Simulation summary

Formula, Space group, Functional, Room-temperature resistivity [μΩ·cm], experiment
VFe2Ni, P4/mmm, PBEsol, 18.0, -
Al2Rh3Ta, P4/mmm, PBEsol + SOC, 8.7, -
Bi2Ca, Cmcm, PBEsol + SOC, 57.0, "resistivity = 47.34 μΩ cm (single crystal, 300 K, PPMS)"
Sn2Al2Ba3, Immm, r2SCAN, 97.0, -
SnMnCo2, Fm-3m, PBEsol, 8.1, -
IrGe, Pnma, r2SCAN, 34.0, -
Pt2Nb, Immm, r2SCAN, 12.0, -
NaZn13-type Cu13Ba, -, r2SCAN, 7.2, -
Rh6LaGe4, P-6m2, r2SCAN, 28.0, -
ZnCaGe, P-6m2, r2SCAN, 120.0, -
AlCu4, P2_13, r2SCAN, 17.0, -
Zn2AuRhBa4, P-6m2, PBEsol + SOC, 79.0, -
Zr5GeSb3, P6_3/mcm, r2SCAN, 58.0, -
SnZn5Nd2, Cmcm, r2SCAN, 56.0, -
ZnCuRhBa, R3m, r2SCAN, 21.0, -
NiCrAs, P-62m, PBEsol, 91.0, -
BiBa2, I4/mmm, PBEsol + SOC, 190.0, -
NiGdGe2, Cmcm, PBEsol, 28.0, -
Zr5SiSb3, P6_3/mcm, PBEsol + SOC, 57.0, -
YHg3, P63/mmc, r2SCAN, 27.0, -
Co2FeAl, Fm-3m, PBEsol, 5.3, -
Zr2Si (dizirconium silicide), I4/mcm, r2SCAN, 20.0, resistivity = 49.4 μΩ cm (tetragonal)
Cu2LaSi2, I4/mmm, r2SCAN, 13.0, -
Ni4CaAs3, P4/mmm, r2SCAN, 34.0, -